Crystal	Space group	Case	Method	Result	observed
Ce2MnN3	Immm	-	DFT-r2SCAN	largest site-resolved magnetic moment 2.58 Bohr magnetons; magnetisation μ_0M 0.00 T; magnitude of the spin polarization at the Fermi level 0.0 %; energetic preference for ferromagnetism over the lowest-lying alternative ordering -124 meV per magnetic atom	-
LiMnO2	P-1	-	r2SCAN+U+rVV10	calculated smallest direct band-gap energy E_g,dir 2.37 eV	-
CuNbS3	Pnma	start: r²SCAN	GW (G₀W₀@r2SCAN)	calculated bandgap 0.7 eV	-
Rb2NiAs2	Pnma	-	DFT-HSE06	calculated bandgap 1.7 eV	-
RbSb2O3Br	Fmm2	element: Sb	r2SCAN+rVV10	span of antimony-121 isomer shifts δ over all sites 0.00 mm/s; nuclear quadrupole coupling constant (NQCC) of ¹²¹Sb 14.58 mm/s	-
As2S3	P63cm	-	r2SCAN+rVV10	calculated bandgap 1.9 eV	As2S3 (monoclinic, P21/c): band gap 2.5 eV
LiAuC2	P-6m2	-	DFT-r2SCAN	crystal density 5.86 g cm⁻³; energy above the convex hull of competing phases 449 meV per atom; crystal binding energy relative to isolated atoms 4.87 eV atom⁻¹	-
GeWO4	I41/a	-	DFT-r2SCAN	calculated bandgap 0.3 eV	-
CuRh2O4	I41/amd	-	DFT-HSE06	mean atomic volume 11 Å^3/atom	volume 10.76 Å³/atom (295 K, diffraction)
ZrTc2Te	Fm-3m	-	r2SCAN+rVV10	net magnetic moment μ 0.0 μB per atom	-
Rb2NbCl6	I4/mmm	-	r2SCAN+rVV10	crystal density 3.20 g cm⁻³; energy above the convex hull of competing phases -52 meV per atom; crystal binding energy relative to isolated atoms 3.82 eV atom⁻¹	-
Sr2Si	P4/nmm	-	DFT-PBE	net magnetic moment μ 0.0 μB per atom	-